[PBEsol] orthorhombic AgMg2GaSe4 [Pmn2_1, no. 31]: cell volume per atom = 25.3 Å3/atom
[rigid-ion Morse (force field)] tetragonal Zr2GeSiO8 [I-4, no. 82], -1% (001) biaxial strain: cell volume per atom = 10.1 Å3/atom
[LDA] InSbS3 [R3m]: cell volume per atom = 22.2 Å3/atom
[SevenNet-l3i5 (machine-learned potential)] tetragonal Hf2N2O [I4/mmm, no. 139]: cell volume per atom = 17.4 Å3/atom
[CHGNet 0.3.0 (machine-learned potential)] NaRb3H4 [Pmmm], +1% uniaxial strain along [010]: cell volume per atom = 23.7 Å3/atom
[PBE] orthorhombic Ni3Zn3Pb2 [Pmm2, no. 25]: cell volume per atom = 17.2 Å3/atom
[LDA] monoclinic Pb2Ge2Se3Te3 [Cm, no. 8]: cell volume per atom = 26.3 Å3/atom
[r²SCAN+rVV10] rhombohedral GeSb2S4 [R3m, no. 160], under uniaxial strain of +0.5% in the [0001] direction: cell volume per atom = 23.4 Å3/atom
[PBE] orthorhombic Mn3CoNi4 [Cmmm, no. 65], +1.6% (001) biaxial strain: cell volume per atom = 12.2 Å3/atom
[GFN1-xTB (tight binding)] tetragonal C3Si [P-4m2, no. 115]: cell volume per atom = 8.2 Å3/atom
[vdW-DF-cx] rhombohedral LiCu [R-3m, no. 166]: cell volume per atom = 12.4 Å3/atom
[SevenNet-0 (machine-learned potential)] alpha-PbF2 [Pnma, no. 62]: cell volume per atom = 16.8 Å3/atom; vs experiment: volume 15.91 Å³/atom (diffraction)
[PBEsol] tetragonal Ag2PbSnTe4 [I-4, no. 82], -0.8% (001) biaxial strain: cell volume per atom = 35.4 Å3/atom
[PET-OMat-S (machine-learned potential)] tetragonal Fe6PdNi [P4/mmm, no. 123], -1.5% (001) biaxial strain: cell volume per atom = 12.2 Å3/atom
[Stillinger-Weber (force field)] Cd5HgS6 [Cm], +1% biaxial strain in the (001) plane: cell volume per atom = 25.2 Å3/atom
[PBEsol] monoclinic La2Lu2N3F3 [Pm, no. 6], -1% (001) biaxial strain: cell volume per atom = 15.3 Å3/atom